First-principles data

We ran SevenNet-0 (machine-learned potential) on TiHfTaNbO8 in P-1, No. 2 and found that its volume per atom is 12.0 A^3/atom.

When substitutional In on the Pb site in TaPbS2 in P6_3/mmc, No. 194 (1 of 8 replaced) is calculated with PET-OMAD-S (machine-learned potential), the ΔE_sub is 0.01 eV.

In the lab, CdSe (P63mc) shows a volume of 28.05 Å³/atom (diffraction). We ran PET-OMAD-S (machine-learned potential) on wurtzite cadmium(II) selenide in P6_3mc, No. 186 and found that its volume per atom is 28.2 A^3/atom.

We ran PBEsol on the orthorhombic magnesium germanium nitride (100) surface in Pna2_1, No. 33 (5.5-Å-thick slab) and found that its electron affinity (EA) is 3.43 eV.